Simulation summary

r2SCAN+rVV10 predicts that HgSbAs [P3m1] has a formation enthalpy of 0.1 eV/atom.
DFT-r2SCAN gives Y4AgS2 [Cmcm] a formation enthalpy of -1.4 eV/atom.
DFT-r2SCAN predicts that Mg15ZnB144N16 [R3m] has a formation enthalpy of -0.4 eV/atom.
r2SCAN+U gives NiSn(BO3)2 [P2/c] a formation enthalpy of -2.2 eV/atom.
DFT-r2SCAN predicts that tetragonal Fe2B has a formation enthalpy of -0.2 eV/atom. In the lab, it shows a formation enthalpy of -66.9 kJ/mol (at 298 K).
DFT-r2SCAN gives Ca2Rh2As [C2/c] a formation enthalpy of -0.8 eV/atom.
HSE06+D3 predicts that LiAlTeSe [Pna21] has a formation enthalpy of -1.0 eV/atom.
r2SCAN+rVV10 gives CeSbTe [Pnma] a formation enthalpy of -1.4 eV/atom.
DFT-r2SCAN predicts that Ti5O8 [P1] has a formation enthalpy of -3.2 eV/atom.
r2SCAN+rVV10 predicts that Cd2AuAlSe4 [I-42m] has a formation enthalpy of -0.6 eV/atom.
DFT-r2SCAN predicts that Ti4SnC3 [P63/mmc] has a formation enthalpy of -0.9 eV/atom.
DFT-PBEsol predicts that Pd9Si2 [Pnma] has a formation enthalpy of -0.5 eV/atom.
r2SCAN+rVV10 gives ScGe [Cmcm] a formation enthalpy of -0.9 eV/atom.
DFT-r2SCAN predicts that Ta4Nb3Pt [P4/mmm] has a formation enthalpy of -0.3 eV/atom.
DFT-r2SCAN gives Pd5Ga2Si [Pbam] a formation enthalpy of -0.6 eV/atom.
r2SCAN+D4 predicts that Ta4SeS [P4mm] has a formation enthalpy of -0.6 eV/atom.
DFT-r2SCAN predicts that Nb2Au [I4/mmm] has a formation enthalpy of 0.0 eV/atom.
DFT-HSE06 predicts that RbBePO4 [Pna21] has a formation enthalpy of -2.6 eV/atom.
DFT-r2SCAN gives BaMgO2 [P4/mmm] a formation enthalpy of -2.2 eV/atom.
r2SCAN+rVV10 gives MgHgZn2Se4 [I-4] a formation enthalpy of -0.8 eV/atom.
DFT-r2SCAN predicts that NbAu2 [P6/mmm] has a formation enthalpy of -0.2 eV/atom.
DFT-r2SCAN gives Ti5NbC6 [C2/m] a formation enthalpy of -0.9 eV/atom.
r2SCAN+rVV10 predicts that Cs15KTa8I48 [F-43m] has a formation enthalpy of -1.1 eV/atom.
r2SCAN+rVV10 predicts that Y3N2 [C2/m] has a formation enthalpy of -1.6 eV/atom.